Simulation summary

NaCl-type PaAs
functional: r²SCAN
formation energy: -1.2 eV per atom

Na2AlGeO3N in Pmn21
functional: a calculation of effective masses (r2SCAN on HSE06's structure, without spin-orbit coupling)
holes' distance to the next band at their edge: 0.09 eV

K₄AuI₃ in Cmmm
functional: r2SCAN+rVV10
shear modulus: 7 GPa
Young's modulus: 18 GPa

BaAg₂(O₂)Br₂ in I4/mmm, (001) surface
functional: r2SCAN+rVV10
ionization potential: 5.3 eV

Li4In11Sb in I4/mmm
functional: r2SCAN+rVV10
shear modulus: 12 GPa
Young's modulus: 34 GPa

Pd₂B in P4₂/mnm
functional: r²SCAN
volume: 13 Å³ per atom
expt.: Pd2B (Pnnm): volume = 12.47 Å³/atom (diffraction)

V4N5 in P63/mmc, (10-11) surface
functional: GGA-PBEsol
surface energy: 3.0 J/m²

Zr2Ga in I4/mcm
functional: r²SCAN
theoretical band gap: 0.0 eV
expt.: band gap = 0 eV (C16, a metal, no gap)

Mg₂Ti₃Rh₂AuIn₃ in I4̄m2, (114) surface
functional: r²SCAN
remark: may be polar
surface energy: 1.4 J/m²

Co₃Ge₂As in P6̄2m
functional: r²SCAN
density: 8.05 g/cm³
energy above competing phases: 99 meV/atom
cohesive energy: 4.18 eV/atom
states at Fermi level: 0.50 per eV per atom

HgAlSbTe in R3m
functional: r²SCAN
density: 6.17 g/cm³
energy above competing phases: 30 meV/atom
cohesive energy: 2.47 eV/atom

LuBr₃ (lutetium tribromide) in R3̄c
functional: r²SCAN
net magnetic moment: 0.0 μB per atom

TlLa2I2 in R-3m, (0001) surface
functional: r²SCAN
surface energy: 0.0 J/m²

TiV₂C₃ in P3̄m1
functional: r²SCAN
volume: 9 Å³ per atom

BaPb₃Fe₂Nb₂O₁₂ in P4₂nm
functional: r2SCAN+U
largest atomic moment: 3.85 μB
magnetisation: 0.00 T
lead of parallel spins over the best other order: -12.7 meV per magnetic atom

InN (indium mononitride) in P4₂/mnm
functional: r²SCAN
volume: 16 Å³ per atom
expt.: InN (P63mc): volume = 15.39 Å³/atom (diffraction)